DFT results

InPSZn [No. 160], keeping the ZnGaPS lattice by HSE06 => theoretical smallest direct gap 1.903 eV
CMgN$_2$ [No. 166], ε_[11$\bar{2}$0] = -1%, uniaxial by LDA => volume 10.5 Å³/atom
CN$_4$Zr$_5$ [No. 187] by r²SCAN => resistivity from phonons at 300 K (in the basal plane) 118.4 μΩ cm, resistivity from phonons at 300 K (along c) 64.40 μΩ cm, electron-phonon coupling constant λ 1.073, electrons' mean free path at 300 K 1.805 nm
A15 Nb$_3$Sb, +2.4% equibiaxial strain in (110), other strain components zero by HSE06 => theoretical band gap 0.00 eV; vs lab value: unstrained Nb3Sb (Pm-3n): band gap 0 eV (a metal, no gap)